Simulation summary

- LaYTa₂O₈ (#5): DFT (PBEsol) (remark: doubtful) effective mass of electrons 1.32 m_e
- Ru4Al3In9 (P1), +2.4% biaxial strain in the (001) plane, other dimensions held: SevenNet-l3i5 (machine-learned potential) lowest zone-center optical phonon frequency (negative if imaginary) 37.02 1/cm
- AgCuZnSiS₄ (#82): DFT (LDA) hole effective mass mh* harmonically averaged over directions 0.439 m_e
- BaPt₂Zn₂ (#139): DFT (PBEsol) room-temperature resistivity 18 μΩ cm
- NaHSe (#11): DFT (PBEsol) (remark: without LO-TO splitting) highest optical phonon frequency at Γ 2206 1/cm
- scheelite-type YVO₄: DFT (r2SCAN) theoretical density 4.769 g/cm^3, mean nearest-neighbour (NN) spacing 1.832 angstrom, cell parameter a 5.034 angstrom, length of lattice vector c 11.20 angstrom, ⟨d⟩ from the Y site to its 8 NNs 2.368 angstrom; vs expt.: a = 5.04, c = 11.24 Å (powder, X-ray diffraction); YVO4 (I41/amd): density 4.22 g/cm³ (298 K)
- Ag₂SnSTeSe (#9): DFT (PBEsol) compression modulus 50 GPa
- Sr₂CrNbO₆ (#12), uniaxial strain ∥ [010]: +1%: DFT (PBEsol) (remark: not the ground state) largest on-site spin moment 2.343 μB, strain energy 0.923 meV/atom, stress along the uniaxial loading direction (positive for tension) 2.474 GPa